[rVV10] antiperovskite Fe4N: net magnetic moment μ = 2.0 Bohr magnetons per atom; vs measured: saturation moment per atom 1.78 μB
[r2SCAN meta-GGA] MgBr2 (P-3m1, #164): volume per atom = 28 A^3/atom
[r2SCAN0] Na2Ti6O13 (C2/m): calculated lowest direct bandgap = 5.82 eV; vs measured: band gap 3.5 eV (powder)
[G0W0@r2SCAN, plus r2SCAN's shift by spin-orbit coupling] Rb2In2(Te4O10)(TeO3)2 (P-1), on the r2SCAN structure: calculated band gap = 5.1 eV
[HSEsol] delafossite CrPdO2: lattice constant a = 2.901 Å, unit-cell parameter c = 17.850 Å; vs measured: a = 2.923, c = 18.093 Å (delafossite, 300 K, hexagonal setting, synchrotron X-ray powder diffraction)
[r2SCAN+D4] ZnAl2O4 spinel (Fd-3m) (remark: the highest polar mode's): transverse optical phonon frequency at the Γ point = 664 cm⁻¹
[DFT (PBEsol)] MnBaO3 (P63mc, #186) (remark: in its own antiferromagnetic order): net magnetic moment μ = 0.0 Bohr magnetons per atom
[optB88-vdW] rock-salt KI: calculated band gap = 3.9 eV; vs measured: band gap 6.2 eV (B1 (NaCl-type))